Computed values

Compound & Symmetry & Case & Functional & Result & experiment \\
\hline
tetragonal Ba4OSb2 & No. 107 & - & r2SCAN+rVV10 & density 5.33 g/cm³; energy above competing phases -66 meV/atom; cohesive energy 4.29 eV/atom & - \\
rhombohedral AsGaSZn & No. 160 & - & r2SCAN+rVV10, quasi-harmonic to first order & mean linear thermal expansion from 300 to 1000 K by r2SCAN 7.7 10⁻⁶/K; thermal pressure coefficient at 300 K by r2SCAN 1.58 MPa/K; mean Grüneisen parameter at 300 K by r2SCAN 0.88; mean linear thermal expansion at 300 K by r2SCAN 7.0 10⁻⁶/K & - \\
orthorhombic barium indium oxide & - & - & DD-r2SCANH with spin-orbit coupling & calculated band gap 3.10 eV & optical gap = 2.94 eV (at an unstated temperature, by diffuse reflectance spectroscopy, on a polycrystal) \\
trigonal Bi2Ca2Se5 & No. 164 & - & HSE06 & calculated least direct gap 1.30 eV & - \\
orthorhombic Li2CrO4 (dilithium chromate) & No. 31 & - & HSE06 with independent particles, at long wavelengths & long-wave birefringence by independent particles on HSE06's bands 0.021; long-wave refractive index by independent particles on HSE06's bands 1.89 & - \\
YHf3N4 & C2/m & (31-1) surface & r2SCAN & work function 1.85 eV & - \\
GdFeO3-type O3VY & - & - & r2SCAN & shear modulus 92 GPa; Young's modulus 239 GPa & - \\
YSb3Se6 & P21/m & - & r2SCAN+rVV10 & calculated band gap 0.98 eV & - \\